Calculated properties

At the r2SCAN+U level, rhombohedral CaNi4O8 (space group R-3m) (remark: the magnetic order is undecided) shows a site magnetic moment (max.) of 1.68 μB, a Js of 0.00 T and an energy of the lowest non-ferromagnetic order relative to the ferromagnetic state of -3 meV per magnetic atom.

According to r2SCAN, monoclinic Gd5Te7 (space group C2/m) (remark: the magnetic order is undecided) has a site magnetic moment (max.) of 7.06 μB, a Js of 0.21 T, an unsigned degree of spin polarisation at EF of 4 % and an energy of the lowest non-ferromagnetic order relative to the ferromagnetic state of -8 meV per magnetic atom.

At the HSEsol level, Ba8CoNb7O28 (space group Cm) (remark: the magnetic order is undecided) shows a site magnetic moment (max.) of 2.35 μB and a Js of 0.05 T.

At the r2SCAN level, monoclinic Ba3Ru2O8 (space group C2/m) (remark: the magnetic order is undecided) shows a site magnetic moment (max.) of 0.43 μB and a Js of 0.00 T.

At the r2SCAN level, trigonal ordered Zr0.5Ti1.5C (space group P-3m1) (remark: the magnetic order is undecided) shows a site magnetic moment (max.) of 0.05 μB, a Js of 0.06 T and an unsigned degree of spin polarisation at EF of 8 %.

According to r2SCAN+U, monoclinic Mn(BF4)F (space group C2/c) has a site magnetic moment (max.) of 4.12 μB, a Js of 0.00 T and an energy of the lowest non-ferromagnetic order relative to the ferromagnetic state of -10 meV per magnetic atom.

According to r2SCAN+U, tetragonal Rb2MnV2O7 (space group P42/mnm) has a site magnetic moment (max.) of 4.03 μB, a Js of 0.00 T and an energy of the lowest non-ferromagnetic order relative to the ferromagnetic state of -1 meV per magnetic atom.

At the r2SCAN+rVV10 level, triclinic MoSb3C8N8H20F24 (space group P1) (remark: the magnetic order is undecided) shows a site magnetic moment (max.) of 0.51 μB, a Js of 0.02 T and an energy of the lowest non-ferromagnetic order relative to the ferromagnetic state of 0.0 meV per magnetic atom.

According to r2SCAN+rVV10, monoclinic Sr3Ir2O7 (space group P2/c) has a site magnetic moment (max.) of 0.34 μB, a Js of 0.00 T and an energy of the lowest non-ferromagnetic order relative to the ferromagnetic state of -4 meV per magnetic atom. In experiments on Sr3Ir2O7 (tetragonal Ruddlesden-Popper n=2, Ccce), the ordered moment is 0.52 μB (for Ir, neutron diffraction).

At the r2SCAN level, tetragonal UPd5Al2 (space group I4/mmm) (remark: the magnetic order is undecided) shows a site magnetic moment (max.) of 2.31 μB, a Js of 0.23 T, an unsigned degree of spin polarisation at EF of 66 % and an energy of the lowest non-ferromagnetic order relative to the ferromagnetic state of 0.0 meV per magnetic atom.

At the r2SCAN level, triclinic Li8NbO6 (space group P-1) shows a site magnetic moment (max.) of 0.45 μB, a Js of 0.00 T and an energy of the lowest non-ferromagnetic order relative to the ferromagnetic state of -4 meV per magnetic atom.

According to HSE06, orthorhombic SrV2O5 (space group Pmmn) has a site magnetic moment (max.) of 0.70 μB, a Js of 0.00 T and an energy of the lowest non-ferromagnetic order relative to the ferromagnetic state of -13 meV per magnetic atom.